Calculated properties

ZrTa2Mo3C6 (space group P2/m), +2.4% biaxial strain in the (001) plane, other dimensions held | PBE | density of states within about 0.4 eV of the Fermi energy: 0.436 states/eV per atom
MnFePtNi (space group Pmmm, No. 47), -1.6% equibiaxial strain in (001) | PBEsol | maximum distance from Pt to its first-shell neighbors: 2.596 angstrom | out-of-plane strain ε_⊥ for the (001) orientation: 1.571 %
AgAlTe2 (space group I-42d), +0.8% biaxial strain in the (001) plane | PBE | V/N: 32 Å³ per atom [measured: unstrained AgAlTe2 (I-42d): volume = 29.31 Å³/atom (diffraction)]
MoSSe (space group P-6m2), -1.5% uniaxial strain along [11-20], other dimensions held | GFN1-xTB (tight binding) | elastic strain energy: 1.888 meV per atom | axial stress under uniaxial loading (tensile positive): -2.169 GPa
Ta2WMoSi8 (space group Cmm2), -2% biaxial strain in the (100) plane | PBE | maximum distance from Si to its first-shell neighbors: 2.666 angstrom | out-of-plane strain ε_⊥ for the (100) orientation: 0.621 %
HfV2Si6 (space group C222) | PBEsol | E_f: -0.5 eV atom⁻¹
Hf3VCN3 (space group I4mm, No. 107), -1% equibiaxial strain in (001) | PBE (remark: doubtful) | density of states within about 0.2 eV of the Fermi energy: 0.423 states/eV per atom | elastic strain energy: 4.467 meV per atom | average in-plane stress (σ_xx + σ_yy)/2 (tensile > 0): -6.496 GPa
SrTl (space group Pm-3m, No. 221), +2.4% equibiaxial strain in (001) | PBE | lowest zone-center optical phonon frequency (negative if imaginary): 80.80 cm-1